Measurements on InSe (layered, R3m) find a band gap of 1.25 eV (few layers, 300 K, photocurrent spectroscopy). r2SCAN+D3(BJ) predicts that a 2D sheet of monoclinic InSe (#12) (1 ML) has a calculated band gap of 2.06 eV.
In experiments on bulk CdS (P63mc), the band gap is 2.4 eV (bulk). HSE06@PBE predicts that the (11-20) surface of wurtzite CdS (P63mc) (4.2 Å film) has a calculated band gap of 3.23 eV.
DFT (PBE) predicts that a (0 0 1)-oriented surface of scheelite-type HfGeO$_{4}$ (t$_{film}$ = 5.2 Å) has a calculated band gap of 3.18 eV.
When bulk ZnGaInO4 (R-3m) is measured, the band gap is 3.27 eV (powder, optical gap). PBE0+D4 predicts that a (11$\bar{2}$0)-oriented surface of ZnGaInO$_{4}$ (#160) (t$_{film}$ = 8.4 Å) (remark: doubtful: the cell's symmetry or starting geometry may have kept it from a lower structure) has a calculated band gap of 3.57 eV.
hybrid DFT (HSE06) predicts that a sheet of MgGeTi2O6 has a calculated band gap of 3.74 eV.
hybrid DFT (HSE06) predicts that Zr6NiTe2 (P-62m) has a calculated band gap of 0.00 eV.
vdW-DF-C09 gives the (100) surface of LaCoSi (P4/nmm) (10.1 Å film) a calculated band gap of 0.00 eV.
Experimentally, bulk YTaO4 (phase not stated) has an optical gap of 5.0 eV (luminescence excitation spectrum). DFT (PBE) gives the (001) surface of YTaO4 (P21/c) (11.3 Å film) a calculated band gap of 3.83 eV.
DFT (PBEsol) gives a (1 0 0)-oriented surface of AlGa (#12) (t$_{film}$ = 4.7 Å) a calculated band gap of 0.00 eV.
HSE06@PBE predicts that a (11$\bar{2}$0)-oriented surface of ZnCdTe$_{2}$ (#156) (t$_{film}$ = 9.0 Å) has a calculated band gap of 2.44 eV.
When Bi2Se3 (R-3m) is measured, the band gap is 0.27 eV (tetradymite, 298 K). r2SCAN+D4 gives rhombohedral Bi$_{2}$Se$_{3}$ (#166) a calculated band gap of 0.41 eV.
HSE06@PBE gives the (11-20) surface of KBrF6 (R-3) (11.3 Å film) a calculated band gap of 5.04 eV.
HSE03 gives LuYCl$_{6}$ (#5) a calculated band gap of 5.81 eV.
DFT (PBE) gives the (11-20) surface of In4NP2As (R3m) (4.1 Å film) a calculated band gap of 1.50 eV.
DFT (PBEsol) gives AlNi$_{2}$Y$_{2}$ (#71) a calculated band gap of 0.00 eV.
DFT (PBEsol) predicts that the (11-20) surface of GaAlNAs (P3m1) (3.5 Å film) has a calculated band gap of 2.18 eV.